DFT results

When Bi3SbS6 (P21/m) is calculated with r2SCAN, the formation energy is -0.37 eV per atom.
We ran r2SCAN on NiAs-type SnIr (P6₃/mmc, #194) and found that its formation energy is -0.25 eV per atom.
When VMn₃₁N₃₂ (I4/mmm, #139) is calculated with r2SCAN, the formation energy is -0.60 eV per atom.
As measured, AlIr (Pm-3m) has a formation enthalpy of -185.5 kJ/mol (powder, direct synthesis calorimetry). We ran r2SCAN+rVV10 on B2 AlIr and found that its formation energy is -1.02 eV per atom.
We ran r2SCAN on RbCu2TaSe4 (Ama2) and found that its formation energy is -0.89 eV per atom.
When ZnCo₂Si (Fm-3m, #225) is calculated with r2SCAN, the formation energy is -0.24 eV per atom.
We ran r2SCAN on HfTa3Si2 (Fmm2) and found that its formation energy is -0.64 eV per atom.
We ran r2SCAN on V48ON30 (R-3) (no spin) and found that its formation energy is -1.15 eV per atom.
We ran r2SCAN on Be₁₅AuGe₁₆P₃₂ (P-4, #81) and found that its formation energy is -0.31 eV per atom.
We ran r2SCAN on RhSnTe (Pbca) and found that its formation energy is -0.52 eV per atom.
We ran r2SCANh on Zr₈Bi₁₅LuO₄₀ (P1, #1) and found that its formation energy is -2.24 eV per atom.
We ran r2SCAN on Cu₃Rh₁₃ (Amm2, #38) and found that its formation energy is 0.05 eV per atom.
As measured, Cr3C2 (orthorhombic, Pnma) has a formation enthalpy of -87.8 kJ/mol, or -0.182 eV/atom (298 K). When Cr₃C₂ (Cmcm, #63) (no spin) is calculated with r2SCAN+rVV10, the formation energy is 0.03 eV per atom.
When Ni₁₂BaB₆ (R-3m, #166) is calculated with r2SCAN, the formation energy is -0.32 eV per atom.
When CdCa₂N₂ (I4/mmm, #139) is calculated with r2SCAN, the formation energy is -0.68 eV per atom.
When InGe₂SbTe₅ (P3m1, #156) is calculated with r2SCAN+rVV10, the formation energy is -0.15 eV per atom.
We ran HSE06+D3 on ordered In₀.₈₇₅Ga₀.₁₂₅As (F-43m, #216) and found that its formation energy is -0.29 eV per atom.
Measurements on K2S2O6 (P321) find a formation enthalpy of -1.8153 eV/atom (298 K). When K2S2O6 (P321) is calculated with r2SCAN, the formation energy is -1.78 eV per atom.
We ran r2SCAN+rVV10 on InDy₄Se₃ (I4/mmm, #139) and found that its formation energy is -1.71 eV per atom.
When Mg₃Li₁₃ (Amm2, #38) is calculated with r2SCAN+rVV10, the formation energy is -0.01 eV per atom.
When ordered Hg₀.₂₅Cd₀.₇₅Te (I-42m, #121) is calculated with HSEsol, the formation energy is -0.47 eV per atom.
When GaZnAgS₃ (Cm, #8) is calculated with r2SCAN+rVV10, the formation energy is -0.72 eV per atom.
We ran r2SCAN on Cu₆₃Re (Fm-3m, #225) and found that its formation energy is 0.03 eV per atom.
We ran r2SCAN on GaPd₂La (Pnma, #62) and found that its formation energy is -0.90 eV per atom.